DFT results

Within LDA, zirconium titanate (P2$_1$, #4) (uniaxial strain ∥ [010]: -3%) is found to have an E$_{strained}$ − E$_{unstrained}$ of 8.565 meV atom⁻¹ and an applied uniaxial stress (σ > 0 for tension) of -8.531 GPa.
Within PBEsol, CdGeMnO$_4$ (Imma, #74) (under biaxial strain of -1.2% in the (001) plane) is found to have an a-axis length of 5.948 Å, a cell parameter along the b axis of 6.077 Å, a lattice constant c of 9.135 Å, a density of 6.115 g/cm³, an average nearest-neighbor distance ⟨d$_{NN}$⟩ of 1.974 Å and a shortest O nearest-neighbour distance of 1.873 Å.
matlockite-type BaFI (P4/nmm) (+1.6% uniaxial strain along [100]) was studied in PBEsol, where its calculated smallest valence-to-conduction band gap at the same k-point equals 3.744 eV.
CdHgTe$_2$ (P-4m2, #115) was studied in PBEsol, where its a-axis length equals 4.610 Å, its lattice constant c equals 6.505 Å, its density equals 6.826 g/cm³ and its average nearest-neighbor distance ⟨d$_{NN}$⟩ equals 2.818 Å.
Within RPBE, C$_5$PbSi$_4$ (P3m1, #156) is found to have a CBM effective mass of 0.52 m_0.
PbSb2O6-type calcium metaantimonate (P-31m, #162) was studied in LDA, where its calculated band-gap energy equals 2.72 eV. Experimentally, it has a band gap of 5.0 eV (powder, optical).
An ultrathin sheet of MoReTe$_4$ was studied in PBEsol, where its density of states within about 0.2 eV of the Fermi energy equals 0.365 states/eV per atom.
Within PBE, PbSe$_8$Ta$_2$Zr (Cm, #8) (remark: doubtful: the gap is so narrow that the bands may be inverted) is found to have a CBM effective mass of 0.35 m_0.